{"compound": "SrBiO2I", "space_group": "No. 63", "system": "-1.5% [100] uniaxial strain", "method": "DFT-PBEsol", "computed energy gap [eV]": 2.8}
{"compound": "WGeO4", "space_group": "I-4m2", "method": "DFT-PBEsol", "average DOS within approximately ±0.2 eV of the Fermi level [states/eV per atom]": 0.104}
{"compound": "CdS", "space_group": "No. 186", "method": "DFT-PBEsol", "lowest zone-center optical phonon frequency (negative if imaginary) [cm^-1]": 36.67}
{"compound": "Y3In5N8", "space_group": "No. 35", "system": "(001) in-plane biaxial strain of -2.4%", "method": "PET-OMAD-S (machine-learned potential)", "strain energy per atom [meV/atom]": 16.26, "mean in-plane stress σ∥ (positive = tensile) [GPa]": -8.427}
{"compound": "PtPdSi2", "space_group": "No. 31", "system": "+1.5% [010] uniaxial strain", "method": "PET-MAD-S 1.6 (machine-learned potential)", "average volume per atom [Å^3/atom]": 15}
{"compound": "MnFePtNi", "space_group": "No. 47", "system": "(010) in-plane biaxial strain of +3%", "method": "DFT-PBE", "remark": "not the ground state", "average DOS within approximately ±0.2 eV of the Fermi level [states/eV per atom]": 1.223, "average Fermi velocity [10⁵ m/s]": 2.844, "spin polarization near the Fermi level [%]": 28.88, "highest spin moment of any atom [μB]": 2.776}
{"compound": "CuGaS2", "space_group": "No. 38", "method": "WC", "average volume per atom [Å^3/atom]": 19, "experiment": "CuGaS2 (I-42d): volume = 18.72 Å³/atom (diffraction)"}
{"compound": "Bi2Te", "space_group": "No. 164", "system": "(0001) in-plane biaxial strain of -0.75%", "method": "GFN1-xTB (tight binding)", "average volume per atom [Å^3/atom]": 31}
{"compound": "PtZn3SiS2", "space_group": "R-3m", "method": "DFT-PBEsol", "ΔHf [eV atom⁻¹]": 0.1}
{"compound": "Fe3NiB2", "space_group": "No. 63", "system": "(001) in-plane biaxial strain of -1%", "method": "DFT (LDA)", "total magnetic moment per atom [Bohr magnetons per atom]": 1.0}
{"compound": "TaNb3W4Mo4", "space_group": "No. 8", "system": "+1.5% [100] uniaxial strain", "method": "DFT-r2SCAN", "remark": "doubtful: the k-mesh, or the interpolation on it, may be too coarse", "average DOS within approximately ±0.4 eV of the Fermi level [states/eV per atom]": 0.539}
{"compound": "CoNiGeSi", "space_group": "No. 4", "system": "+2% biaxial strain parallel to (001), zero out-of-plane strain", "method": "PET-MAD-S 1.6 (machine-learned potential)", "strain energy per atom [meV/atom]": 9.920, "mean in-plane stress σ∥ (positive = tensile) [GPa]": 6.479}
{"compound": "SrCaHfIrO6", "space_group": "No. 82", "system": "+1.5% [100] uniaxial strain", "method": "DFT-PBEsol", "average volume per atom [Å^3/atom]": 13}
{"compound": "ordered Ga0.8Al0.2As", "space_group": "No. 44", "system": "+2.25% [010] uniaxial strain", "method": "SevenNet-0 (machine-learned potential)", "strain energy per atom [meV/atom]": 2.790, "axial stress under uniaxial loading (tensile positive) [GPa]": 1.658}
{"compound": "La3TiAl2O9", "space_group": "No. 123", "method": "DFT-PBE", "ΔHf [eV atom⁻¹]": -3.3}
{"compound": "CoFe", "space_group": "No. 65", "system": "+3% [100] uniaxial strain", "method": "PET-OMat-S (machine-learned potential)", "average volume per atom [Å^3/atom]": 11, "experiment": "unstrained CoFe (Pm-3m): volume = 11.66 Å³/atom (diffraction)"}
{"compound": "MnGa2SiO6", "space_group": "No. 187", "method": "PET-OMat-S (machine-learned potential)", "remark": "without LO-TO splitting", "highest optical phonon frequency at Γ [cm^-1]": 856}
{"compound": "Cd4SSe2Te", "space_group": "No. 6", "method": "DFT-PBEsol", "lowest zone-center optical phonon frequency (negative if imaginary) [cm^-1]": 28.54}
{"compound": "In4GaAsSb4", "space_group": "No. 160", "method": "vdW-DF-cx", "ΔHf [eV atom⁻¹]": -0.1}
{"compound": "Bi2Sb2Se3Te3", "space_group": "No. 160", "system": "-1% [1-100] uniaxial strain", "method": "PBE+D3(BJ)", "average Poisson strain [%]": 0.332}
{"compound": "Y2SSe2", "space_group": "No. 187", "method": "SCAN", "harmonic average of the effective mass of holes over crystal directions [m0]": 0.321}
{"compound": "Ta2W2Se5Te3", "space_group": "No. 156", "method": "PBE+D3(BJ)", "ΔHf [eV atom⁻¹]": -0.5}
{"compound": "ordered Ta0.4Nb0.6As", "space_group": "No. 166", "method": "WC", "average DOS within approximately ±0.2 eV of the Fermi level [states/eV per atom]": 0.795}
{"compound": "PtCoNi2Si4", "space_group": "Pm", "method": "SevenNet-0 (machine-learned potential)", "remark": "doubtful: it relaxed to a cell whose proportions differ from the given one's by over 8%; without LO-TO splitting", "highest optical phonon frequency at Γ [cm^-1]": 367}